DFT results

Crystal, Space group, System, Theory, Remark, Volume [Å³/atom], measured
monoclinic RhAlBr6, "C2, monoclinic", -, HSE06+D3, -, 27.4, -
tetragonal Ir5Ni, "P4/mmm, tetragonal", -1% (110) biaxial strain, r2SCAN, -, 13.5, -
orthorhombic ScNiCu, "Cmcm, orthorhombic", -, r2SCAN+rVV10, -, 14.4, -
Hf2Pt2S2Te5Se, Cm, -, HSE06, doubtful: it relaxed to a cell whose proportions differ from the given one's by over 8%, 27.6, -
orthorhombic nickel digermanide, "Pnnm, orthorhombic", -, PBEsol, -, 15.1, -
monoclinic Rb2KPdCl4F2, "C2/m, monoclinic", -, PBEsol, -, 24.9, -
tetragonal Ba2YAgO4, "P4/mmm, tetragonal", -, PBEsol, -, 19.7, -
monoclinic Sr2Li2HfSe5, "C2/m, monoclinic", -1.5% (001) biaxial strain, PBEsol, -, 23.2, -
rhombohedral In2SiS, "R-3m, rhombohedral", -, PBEsol, -, 21.3, -
tetragonal ordered Ta0.5Nb0.5Zn, "P4/mmm, tetragonal", -, TPSS, -, 15.6, -
cubic Cs2LiSbCl6, "Fm-3m, cubic", -, LDA, -, 26.3, -
trigonal MgZn2O3, "P31m, trigonal", -, PBEsol, -, 11.8, -
trigonal MgLaCuP2, "P3m1, trigonal", -, HSE06, -, 20.7, -
tetragonal Sr2WMoO8, "I-4, tetragonal", -, HSE06, -, 14.8, -
cubic BaCaZnIn, "F-43m, cubic", -, optB88-vdW, -, 31.9, -
KIrTe2, P63/mmc, -, PBEsol, -, 27.7, -
hexagonal Re2GaC, "P63/mmc, hexagonal", -, r2SCAN, -, 12.4, -
trigonal CaAg2S2, "P-3m1, trigonal", -, LDA, -, 19.1, -
hexagonal YRuZn, "P-6m2, hexagonal", -, r2SCAN, -, 19.1, -
CaCo2Si2, I4/mmm, +1.2% biaxial strain in the (001) plane, LDA, -, 14.4, -
hexagonal SrPdAs, "P63/mmc, hexagonal", -, PET-OMat-S (machine-learned potential), -, 24.3, -
ω-niobium, "P6/mmm, hexagonal", [1-100] axis strained uniaxially by +1.5%, WC, -, 18.0, unstrained Nb (Im-3m): volume = 18.07 Å³/atom (diffraction)
AgGaGe5, P4/mmm, -, HISS+SOC, -, 19.4, -
orthorhombic RuWCN, "Amm2, orthorhombic", -, SevenNet-0 (machine-learned potential), -, 10.8, -
Ca2MnN2, C2/m, -, PBEsol, -, 14.9, -
In2AlNAs2, P3m1, -, HSE06, -, 21.8, -
tetragonal SrPtSi3, "I4mm, tetragonal", at p = 5 GPa, r2SCAN+rVV10, -, 17.6, -
tetragonal ZrPtO4, "I41md, tetragonal", -, r2SCAN, -, 11.9, -
tetragonal Fe6PbSi, "P4/mmm, tetragonal", -, PBEsol, -, 12.1, -
tetragonal NaLaYAg, "P4mm, tetragonal", -, optPBE-vdW, -, 29.9, -
tetragonal Fe2Ni3Pt, "P4/mmm, tetragonal", -, SevenNet-l3i5 (machine-learned potential), -, 12.0, -
monoclinic MgAs2P2, "P21/c, monoclinic", -, HSE06, -, 21.6, -